{"compound": "RbPbSbBr2Cl4", "space_group": "C2", "method": "revTPSS", "harmonic mean of the directional hole effective masses [m_0]": 3.805}
{"compound": "PbSe2", "space_group": "#140", "system": "under 1 GPa", "method": "DFT (LDA)", "remark": "without LO-TO splitting", "highest Γ-point phonon frequency [cm⁻¹]": 262}
{"compound": "Mg2Cd2Hg2Te5S", "space_group": "C2", "method": "DFT-r2SCAN", "formation energy [eV per atom]": -0.66}
{"compound": "TiCuSi2", "space_group": "#129", "method": "DFT-r2SCAN", "remark": "without LO-TO splitting", "highest Γ-point phonon frequency [cm⁻¹]": 371}
{"compound": "delafossite CuAlO2", "space_group": "#166", "system": "-3% (11-20) biaxial strain", "method": "DFT (LDA)", "calculated electronic band gap [eV]": 2.31}
{"compound": "Zr3GeO8", "space_group": "#47", "method": "DFT-r2SCAN", "total (electronic + ionic) dielectric constant": 34.2}
{"compound": "Ta6C5", "space_group": "#12", "system": "+1% (001) biaxial strain", "method": "DFT-PBEsol", "calculated electronic band gap [eV]": 0.00}
{"compound": "SrSn2Br5Cl", "space_group": "#8", "method": "PET-OMAD-S (machine-learned potential)", "incompressibility [GPa]": 17}
{"compound": "pyrite-type MgO2", "system": "-4.5% (001) biaxial strain", "method": "HISS", "calculated minimum direct band gap [eV]": 8.270, "energy relative to the unstrained structure [meV/atom]": 41.62, "avg. in-plane stress (+ = tension) [GPa]": -17.09, "observed": "MgO2 (Pa-3): optical gap = 4.41 eV (nanostructure, UV-Vis absorption)"}
{"compound": "TaAu", "space_group": "#129", "method": "DFT-PBEsol", "incompressibility [GPa]": 201}
{"compound": "Sb4Se4BrCl3", "space_group": "#156", "system": "-3.6% [1-100] uniaxial strain", "method": "GW (G0W0 from r²SCAN)", "calculated electronic band gap [eV]": 1.67}
{"compound": "SnWO5", "space_group": "#38", "method": "DFT-r2SCAN", "remark": "doubtful: the gap is so narrow that the bands may be inverted", "electron effective mass [m_0]": 0.29}
{"compound": "Sc6CoPtCu4", "space_group": "C2/m", "method": "DFT-r2SCAN", "volume [Å3/atom]": 16.8}
{"compound": "SiTeS", "space_group": "#24", "method": "DFT (LDA)", "volume [Å3/atom]": 26.2}
{"compound": "Ti2Sn", "space_group": "#194", "method": "PET-OMat-S (machine-learned potential)", "remark": "without LO-TO splitting", "highest Γ-point phonon frequency [cm⁻¹]": 273}
{"compound": "MgPb3SeTe3", "space_group": "#160", "method": "PET-MAD-S 1.6 (machine-learned potential)", "remark": "without LO-TO splitting", "highest Γ-point phonon frequency [cm⁻¹]": 275}